With optB88-vdW, we obtain for Al a near-Fermi-level density of states (DOS, window half-width ≈ 0.4 eV) of 0.402 states/eV per atom, a direction-averaged Drude plasma frequency of 12.43 eV and a direction-averaged ρλ of 5.056 10⁻¹⁶ Ω m². Measurements on it find a plasma energy of 15.1 eV (Drude plasma energy) and a product of resistivity and mean free path of 7.6 10⁻¹⁶ Ω m² (single crystal, by Fuchs' model, residual resistivity against thickness).
Calculations on C15 HfW2 in Fd-3m with LDA yield a near-Fermi-level density of states (DOS, window half-width ≈ 0.4 eV) of 0.466 states/eV per atom.
Calculations on B on the Ni site (BNi) in Co3NiAl4 in Im-3m (1-in-4 replacement) with PBE yield a near-Fermi-level density of states (DOS, window half-width ≈ 0.4 eV) of 0.514 states/eV per atom, an electron spin polarization in an energy window around EF of 10.89 %, a total spin moment per cell of 3.48 μB and a largest single-site spin moment (m_max) of 0.315 μB.
Calculations on neutral interstitial O (O_i) in In in Fm-3m (27-atom simulation cell) with PBE yield a near-Fermi-level density of states (DOS, window half-width ≈ 0.4 eV) of 0.464 states/eV per atom.
With PBE, we obtain for a neutral F interstitial in MoB4 in Immm (25-atom cell) a near-Fermi-level density of states (DOS, window half-width ≈ 0.4 eV) of 0.163 states/eV per atom.
With PBEsol, we obtain for Bi on the Ti site (BiTi) in Ti2HfCN2 in Immm (-0.8% biaxial strain in the (100) plane (indexed on the ordered cell), 25% Bi doping) a near-Fermi-level density of states (DOS, window half-width ≈ 0.4 eV) of 0.333 states/eV per atom.
Calculations on N on the S site (NS) in TaSTe in P-6m2 (dopant: N, 25%) with PBE+D3(BJ) yield a near-Fermi-level density of states (DOS, window half-width ≈ 0.4 eV) of 0.684 states/eV per atom.
With r2SCAN, we obtain for neutral interstitial O (O_i) in Si3C in P3m1 (36-atom simulation cell) a near-Fermi-level density of states (DOS, window half-width ≈ 0.4 eV) of 0.182 states/eV per atom.
Calculations on WTe2 in Pmn21 with r2SCAN yield a near-Fermi-level density of states (DOS, window half-width ≈ 0.4 eV) of 0.248 states/eV per atom.
Calculations on Ru2PtAg in P3m1 with rSCAN yield a near-Fermi-level density of states (DOS, window half-width ≈ 0.4 eV) of 0.678 states/eV per atom.
With r2SCAN+rVV10+SOC, we obtain for P on the Te site (PTe) in SnSiTe in P4/nmm (1-in-8 replacement) a near-Fermi-level density of states (DOS, window half-width ≈ 0.4 eV) of 0.381 states/eV per atom.
With PW91, we obtain for Cl substituting for C in V2AlC MAX phase in P63/mmc (25% Cl) a near-Fermi-level density of states (DOS, window half-width ≈ 0.4 eV) of 0.674 states/eV per atom.
With PBE, we obtain for Cl on the Se site (ClSe) (site 3 of 3) in a sheet of Ta2PdSe6 (dopant: Cl, 16.7%) a near-Fermi-level density of states (DOS, window half-width ≈ 0.4 eV) of 0.284 states/eV per atom.
With r2SCAN+SOC, we obtain for Nb in I4/mmm (at a (001) biaxial strain of +1.5%) (remark: doubtful) a near-Fermi-level density of states (DOS, window half-width ≈ 0.4 eV) of 1.299 states/eV per atom.
Calculations on C on the N site (CN) in WC-type NbN (biaxial ε∥ = -0.5% on (0001), 3.7% C) with PBE yield a near-Fermi-level density of states (DOS, window half-width ≈ 0.4 eV) of 0.164 states/eV per atom.
Calculations on WMoS2Te2 in Pm with vdW-DF-C09 yield a near-Fermi-level density of states (DOS, window half-width ≈ 0.4 eV) of 0.308 states/eV per atom.